First-principles data

crystal & symmetry & case & method & result & lab value \\
\hline
Ti$_3$HfC$_4$ & Cmmm, no. 65 & -3% biaxial strain parallel to (001) & rSCAN & N(E) within ~0.2 eV of E$_F$ 0.130 states/eV per atom & - \\
TaCu$_5$ & C2/m, no. 12 & - & hybrid DFT (HSE06) & N(E) within ~0.2 eV of E$_F$ 0.308 states/eV per atom & - \\
CoPt2Ni9 & P4/mmm & - & DFT (r2SCAN) & calculated band gap E$_g$ 0.00 eV & - \\
C4H8N2O4 & C2/m & - & HSE06+D3 & calculated E$_g$ (direct) 4.583 eV & - \\
C3S2 & Cmce & - & DFT (LDA) & m$_e$* 1.37 mₑ & - \\
scheelite-type YVO4 & I41/a & - & r2SCANh & calculated band gap E$_g$ 4.15 eV & YVO4 (zircon, I41/amd): band gap = 3.8 eV (single crystal, optical absorption and reflectance) \\
NbMo6 & Fmmm & - & hybrid DFT (HSE06) & calculated band gap E$_g$ 0.00 eV & - \\
BaCu2P2 & I4/mmm & +3.6% biaxial strain in the (100) plane & DFT (LDA) & N(E) within ~0.2 eV of E$_F$ 0.524 states/eV per atom & - \\